Task: estimate the optB88-vdW result for hexagonal tungsten disulfide (WS2) in P6_3/mmc, No. 194.
Answer: cell volume per atom 18.4 Å^3/atom
When it is measured, the volume is 17.68 Å³/atom (diffraction).

Task: estimate the GGA-PBE result for cadmium incorporated on the aluminum sublattice in cubic AlGa3P4 in P-43m, No. 215 (1 in 4) (remark: doubtful: it includes the strain energy of another functional's geometry).
Answer: substitutional energy 1.94 eV

Q: What does GGA-PBEsol give for cubic TiVCo6N2 in Fm-3m, No. 225?
A: The magnetic moment per atom is 0.71 μ_B/atom.

Q: What does HSE06@PBE give for LiHS in Pmc21?
A: The computed largest energy gap near the Fermi level is 4.621 eV and the computed gap between the highest occupied and lowest unoccupied levels is 4.621 eV.

Q: What does GGA-PBEsol give for phosphorus incorporated on the oxygen sublattice in tetragonal CsAgO in I4/mmm, No. 139 (1 in 12)?
A: The net spin magnetic moment per cell is 0.999 Bohr magnetons and the maximum spin magnetic moment on a single atom is 0.270 Bohr magnetons.

Task: estimate the PBEsol+D3(BJ) result for a nanosheet of monoclinic antimony phosphate (SbPO4) in P2_1/m, No. 11 (1 layer).
Answer: ionization energy 6.42 eV

Task: estimate the GGA-PBEsol result for tetragonal CeAlSi in I4_1md, No. 109.
Answer: lattice parameter a 4.147 Å, cell parameter along the c axis 14.53 Å, crystallographic density Dx 5.188 g/cc, mean nearest-neighbour (NN) spacing 2.661 Å and minimum atomic pair distance r_min 2.407 Å
In the lab, it shows a = 4.251, c = 14.571 Å (powder X-ray diffraction).

Q: What does TPSS give for ruthenium incorporated on the iron sublattice in isoferroplatinum (Pt3Fe) (12.5% Ru) (remark: not the ground state; doubtful)?
A: The average DOS within approximately ±0.4 eV of the Fermi level is 1.019 states/eV per atom, the spin polarization near the Fermi level is -29.46 %, the net spin magnetic moment per cell is 28.63 Bohr magnetons and the maximum spin magnetic moment on a single atom is 3.294 Bohr magnetons.